First-principles data

PBEsol predicts that trigonal MgBe₂Sb₂ (P3̄m1) has a mean atomic volume of 19.9 Å³/atom.
HSE03+SOC predicts that TiTaCr4 (F-43m) (-1% biaxial strain in the (110) plane) has a density of electronic states g(E) within roughly 0.2 eV on either side of the Fermi level of 0.443 states/eV per atom, a strain energy Es of 2.957 meV/atom and an average in-plane stress (tensile positive) of -3.790 GPa.
HSE06 gives TiCu7 (Fm-3m) (remark: doubtful) a formation energy per atom of 0.11 eV/atom.
PBEsol gives α-stannous sulfide (Pnma) (at 1 GPa) a lowest optical-branch frequency at the BZ center (negative for an imaginary mode) of 38.45 1/cm, a lattice thermal conductivity (κxx + κyy + κzz)/3 at room temperature of 2.279 W/(m K) and a directionally averaged lattice thermal conductivity at room temperature without isotope scattering of 2.319 W/(m K). When SnS (Pnma) at ambient pressure is measured, the thermal conductivity is 3.03 W/(m K) (single crystal, 298 K, lattice part, before Se alloying).
HSE06 gives Y2RuMg (P4/mmm) a density of electronic states g(E) within roughly 0.2 eV on either side of the Fermi level of 0.418 states/eV per atom, a mean Fermi velocity ⟨vF⟩ of 4.362 10⁵ m/s, a G_VRH of 32.50 GPa, a polycrystalline Young's modulus (Hill) of 82.02 GPa, a c11 of 150.2 GPa and a c12 of 23.79 GPa.
r2SCAN gives orthorhombic GaO (gallium(II) oxide) (Imm2) a mean atomic volume of 15.4 Å³/atom.
TM gives tetragonal TiZr₄ (I4/m) a mean atomic volume of 21.8 Å³/atom.
LDA predicts that TiSi2C3 (P3m1) has a mean atomic volume of 10.9 Å³/atom.
PET-OMAD-S (machine-learned potential) predicts that monoclinic Ge (germanium) (C2/m) has a mean atomic volume of 23.8 Å³/atom. When Ge (Fd-3m) is measured, the volume is 22.64 Å³/atom (298 K, diffraction).
MACE-MPA-0 (machine-learned potential) predicts that orthorhombic Ga₅AlAs₄Sb₂ (Pmm2) has a lowest optical-branch frequency at the BZ center (negative for an imaginary mode) of 43.81 1/cm.
HSE06 predicts that monoclinic CsGaBr₃ (C2/m) has a calculated minimum direct band gap of 4.036 eV.
r2SCAN predicts that tetragonal CaSn₂As (P4/mmm) (cell parameters taken from CaSn₂Sb) has an average distance from each atom to its closest neighbor of 3.281 angstrom and an average As-site bond length (12 nearest neighbors) of 3.374 angstrom.
LDA gives tetragonal Mg₂CdZnO₄ (P4̄m2) (+2% isotropic strain within the (001) plane) a mean atomic volume of 12.5 Å³/atom.
r²SCAN+D3(BJ)-ATM+SOC predicts that PtAg3 (Pm-3m) has a calculated bandgap energy of 0.00 eV.
PBEsol predicts that MAX-phase Zr₂InN (+1% isotropic strain within the (112̄0) plane) (remark: without LO-TO splitting) has a highest phonon wavenumber at q = 0 (without LO–TO splitting) of 529 1/cm.
BEEF-vdW predicts that D022 TaNi3 (I4/mmm) (-2.4% biaxial strain in the (001) plane) has a lowest optical-branch frequency at the BZ center (negative for an imaginary mode) of 150.9 1/cm.
HSE06 predicts that tetragonal Ir₅Pt₃ (P4/mmm) has a density of electronic states g(E) within roughly 0.2 eV on either side of the Fermi level of 0.965 states/eV per atom.
HSE06 predicts that orthorhombic MgCdSSe (Pmm2) (at 1 GPa) has a calculated bandgap energy of 2.69 eV.
LAK gives cubic CoSn₂ (cobalt distannide) (Fm3̄m) a mean atomic volume of 20.2 Å³/atom. In the lab, CoSn2 (I4/mcm) shows a volume of 18.42 Å³/atom (diffraction).
r²SCAN0 predicts that hexagonal lanthanum sesquioxide (P3̄m1) (under uniaxial strain of -0.75% in the [11̄00] direction) has a mean atomic volume of 16.2 Å³/atom. Experiment gives unstrained La2O3 (Ia-3) a volume of 18.62 Å³/atom (diffraction).
r2SCAN predicts that tetragonal RuRhNiAl₃ (P4mm) has a mean atomic volume of 12.8 Å³/atom.
HSE06 predicts that orthorhombic HfRh₂Ga (Immm) has a density of electronic states g(E) within roughly 0.4 eV on either side of the Fermi level of 0.216 states/eV per atom.
r2SCAN predicts that hexagonal Cu₆SnGe (P6̄m2) has a length of lattice vector a of 5.389 angstrom, a length of lattice vector c of 4.213 angstrom, a crystal density of 8.972 g/cm^3 and an average distance from each atom to its closest neighbor of 2.584 angstrom.
PBEsol on HSE06 bands+SOC gives CaSnTe2 (R-3m) a directionally averaged electron mobility at room temperature of 148.4 cm²/Vs, an electron mobility perpendicular to the c axis at room temperature of 189.1 cm²/Vs, a c-axis electron mobility at room temperature of 67.19 cm²/Vs, a hole mobility μh at room temperature (averaged over directions) of 154.9 cm²/Vs, a μh in the basal plane at room temperature of 163.5 cm²/Vs and a μh along c at room temperature of 137.6 cm²/Vs.
SG4 gives orthorhombic BaSrCu₄ (Immm) a density of electronic states g(E) within roughly 0.2 eV on either side of the Fermi level of 0.408 states/eV per atom.
PBEsol gives trigonal Ag₃O (P3̄1m) a mean atomic volume of 14.8 Å³/atom. In the lab, it shows a volume of 15.16 Å³/atom (diffraction).
HSE06 predicts that Y2ScGa6 (P6/mmm) has a calculated bandgap energy of 0.00 eV.
PBEsol predicts that orthorhombic Sc₂Zn₄AlGa₃ (C222) has a density of electronic states g(E) within roughly 0.2 eV on either side of the Fermi level of 0.252 states/eV per atom, a G_VRH of 46.32 GPa, a polycrystalline Young's modulus (Hill) of 118.7 GPa, an isotropic Poisson ratio (VRH) of 0.281, an aggregate compressional wave velocity VP of 5.088 km s⁻¹ and a vt (polycrystal) of 2.808 km s⁻¹.
r²SCAN+rVV10 predicts that hexagonal PbAt₂ (P6₃mc) (under uniaxial strain of -1.2% in the [112̄0] direction) has a lowest optical-branch frequency at the BZ center (negative for an imaginary mode) of 13.29 1/cm.
r²SCAN+rVV10 gives orthorhombic Sn₂SSe (Pmn2₁) a formation energy per atom of -0.52 eV/atom.
PBEsol gives tetragonal CoCuAl₂ (P4/mmm) (cell parameters taken from TiCuAl₂) a magnetization M of 0.10 μB per atom.
rVV10 gives rhombohedral LiCuHfBr₆ (R3) (shear strain of +1.5% between the [11̄00] and [0001] directions) a strain energy Es of 0.107 meV/atom and a shearing stress (τ) of 0.084 GPa.